GeSiO4 (space group C2), (001)-plane biaxial strain: -3.6%
functional: vdW-DF-cx
remark: doubtful
reciprocal of the direction-averaged inverse hole effective mass: 3.443 m₀

B2 ZrRu
functional: DFT-PBEsol
mean atomic volume: 16.8 Å^3/atom
experiment: volume = 17.21 Å³/atom (diffraction)

Hf3Ti2N5 (hafnium titanium nitride) (space group I4/mmm)
functional: DFT-PBEsol
lattice parameter a: 3.113 Å
c: 22.02 Å
D_calc: 10.92 g/cc
average nearest-neighbor distance: 2.171 Å

intermetallic Pt2CuAl (space group P4/mmm), +2.4% strain applied along the [001] axis
functional: DFT-PBE
remark: doubtful
mean Fermi velocity ⟨v_F⟩: 5.563 10⁵ m/s

MgNi3O4 (magnesium nickel oxide) (space group R-3m)
functional: DFT-PBEsol
lattice parameter a: 5.854 Å
c: 7.145 Å
D_calc: 6.212 g/cc
average nearest-neighbor distance: 2.067 Å
shortest Mg–X distance (X in the first shell): 2.067 Å
longest Mg bond length in the first coordination shell: 2.067 Å

intermetallic YCoGa5 (space group P4/mmm), (001)-plane biaxial strain: +4.5%
functional: PET-OMAD-S (machine-learned potential)
mean atomic volume: 17.6 Å^3/atom

spinel disodium molybdate, -1% strain applied along the [001] axis
functional: DFT-r2SCAN
strain energy E_s: 0.420 meV atom⁻¹
axial stress under uniaxial loading (tensile positive): -1.024 GPa

Ga3AsSb2 (space group P3m1), +3% biaxial strain in the (0001) plane, other dimensions held
functional: DFT (LDA)
calculated band-gap energy: 0.00 eV

Sn3Si5 (tin silicide) (space group Cmm2), +2% strain applied along the [100] axis
functional: GFN1-xTB (tight binding)
mean atomic volume: 24.7 Å^3/atom

Ta5NbN6 (tantalum niobium nitride) (space group Cm)
functional: DFT-r2SCAN
shortest Nb–X distance (X in the first shell): 2.179 Å
longest Nb bond length in the first coordination shell: 2.182 Å

zirconium(IV) silicate (ZrSiO4) (space group Imm2)
functional: HSE06@PBE
calculated direct gap E_g,dir: 6.474 eV

In2GaP3 (indium gallium phosphide) (space group P3m1), +1.5% (0001) biaxial strain, out-of-plane dimension fixed
functional: PET-OMat-S (machine-learned potential)
strain energy E_s: 5.025 meV atom⁻¹
⟨σ_∥⟩ (tension positive): 2.114 GPa

W3ReS2Se6 (space group Pm), +1.5% (001) biaxial strain, out-of-plane dimension fixed
functional: PBE+D3(BJ)
mean density of states in a window of roughly ±0.4 eV centred on E_F: 0.218 states/eV per atom
strain energy E_s: 5.240 meV atom⁻¹
⟨σ_∥⟩ (tension positive): 3.118 GPa

WZ aluminium arsenide, -3.6% strain applied along the [11-20] axis
functional: DFT-PBEsol
frequency of the lowest Γ-point optical mode (negative values denote imaginary frequencies): 63.96 cm⁻¹
one-third of the trace of the high-frequency dielectric tensor: 9.527
experiment: unstrained AlAs (zincblende, F-43m): electronic permittivity = 8.16

VWSi4 (vanadium tungsten silicide) (space group Cmmm), uniaxial [100] strain of +1%, laterally clamped
functional: DFT-PBEsol
calculated band-gap energy: 0.00 eV

In3GaSb2As2 (space group P3m1)
functional: DFT-PBE
mean atomic volume: 32.1 Å^3/atom

intermetallic HfPtAl2 (space group Pmc21)
functional: DFT-PBEsol
mean atomic volume: 16.5 Å^3/atom

Al2NP (space group P-6m2)
functional: DFT (LDA)
formation enthalpy: -0.07 eV atom⁻¹

ZrSiC2 (space group P63mc)
functional: DFT-PBEsol
mean atomic volume: 13.2 Å^3/atom

SrSn2Sb2 (strontium tin antimonide) (space group P-3m1), using the SrZn2Sb2 cell parameters
functional: optB88-vdW
mean density of states in a window of roughly ±0.2 eV centred on E_F: 0.383 states/eV per atom

Si3Ge3N8 (space group C2)
functional: DFT-PBEsol
mean atomic volume: 10.4 Å^3/atom

intermetallic Ca2Ni2ZnPb6 (space group Cmcm)
functional: DFT-PBE
max. atomic spin moment m_s: 0.000 μ_B

V2TaNbO8 (vanadium tantalum niobium oxide) (space group C2/m)
functional: DFT (LDA)
mean density of states in a window of roughly ±0.4 eV centred on E_F: 0.576 states/eV per atom
spin polarization near the Fermi level: 66.38 %

intermetallic Ag4CuNiSn2 (space group Pm), (100)-plane biaxial strain: +2.4%
functional: DFT-PBE
longest Ni bond length in the first coordination shell: 3.267 Å
lattice strain Δd/d_0 of the (100) planes: -2.958 %

CsCl-type lead monoselenide
functional: rev-vdW-DF2
K_0: 52 GPa
experiment: PbSe (cubic, Fm-3m): bulk modulus = 54 GPa (from elastic constants)

intermetallic PdPb4 (space group Ccce), +0.5% strain applied along the [010] axis
functional: EAM (force field)
mean atomic volume: 28.9 Å^3/atom

intermetallic CoPt3Al2 (space group Pmma)
functional: DFT-PBE
max. atomic spin moment m_s: 1.380 μ_B

VBC (space group P-6m2), using the MoBC cell parameters
functional: DFT (LDA)
average nearest-neighbor distance: 1.887 Å
average nearest-neighbor distance at the 12-coordinate V site: 2.438 Å

GaIn5N6 (space group P3m1), +2.4% uniaxial strain along [0001]
functional: SevenNet-0 (machine-learned potential)
strain energy E_s: 4.745 meV atom⁻¹
axial stress under uniaxial loading (tensile positive): 4.214 GPa

hafnium(IV) silicate (HfSiO4) (space group P-6m2), (10-10)-plane biaxial strain: -2%
functional: HSEsol
calculated direct gap E_g,dir: 6.348 eV

HfMoZr2Te8 (hafnium molybdenum zirconium telluride), two-dimensional structure
functional: DFT-PBEsol
net spin moment: 0.08 μB/atom

intermetallic PtSn4 (space group Ccce), (001)-plane biaxial strain: +0.75%
functional: AM05
mean density of states in a window of roughly ±0.2 eV centred on E_F: 0.324 states/eV per atom
strain energy E_s: 0.899 meV atom⁻¹
⟨σ_∥⟩ (tension positive): 0.921 GPa